Simulation summary

When α-Mg₂C₃ (-2% (001) biaxial strain) is calculated with r2SCAN, the cell volume per atom is 12.2 A^3/atom.
We ran r2SCAN on Nb₂NiBi (space group P2₁/m) and found that its cell volume per atom is 18.3 A^3/atom.
When C5H12N2S (P21/c) at ambient pressure is measured, the volume is 9.82 Å³/atom (293 K, diffraction). We ran r2SCAN+D3(BJ) on C₅H₁₂N₂S (space group P2₁/c) (under an applied pressure of 0.5 GPa) and found that its cell volume per atom is 8.4 A^3/atom.
Measurements on Ni3B (Pnma) find a volume of 9.48 Å³/atom (293 K, diffraction). We ran PBEsol on Ni₃B (space group I4̄2m) and found that its cell volume per atom is 9.0 A^3/atom.
We ran r2SCAN on Cs2CuAuI6 (space group I4/mmm) and found that its cell volume per atom is 41.3 A^3/atom.
When SrAuAl₂Ge (space group I4mm) (under an applied pressure of 0.5 GPa) is calculated with r2SCAN, the cell volume per atom is 20.7 A^3/atom.
We ran r2SCAN+SOC on Ti₆AuIn (space group Pm3̄) (under an applied pressure of 1.5 GPa) and found that its cell volume per atom is 16.9 A^3/atom.
We ran SCAN+rVV10 on RaMgSbH (space group P3m1) and found that its cell volume per atom is 26.9 A^3/atom.
When SrPbGe2O6 (space group Fm-3m) (-0.75% uniaxial strain along [111]) is calculated with rVV10, the cell volume per atom is 11.9 A^3/atom.
We ran HSE12s on CoAl₃ (space group P6₃/mmc) and found that its cell volume per atom is 13.5 A^3/atom.
We ran LDA on Mn₃ZnGe₂ (space group P6/mmm) (remark: doubtful) and found that its cell volume per atom is 13.5 A^3/atom.
When Ag₂InGaO₄ (space group P3̄1m) is calculated with PBEsol, the cell volume per atom is 13.2 A^3/atom.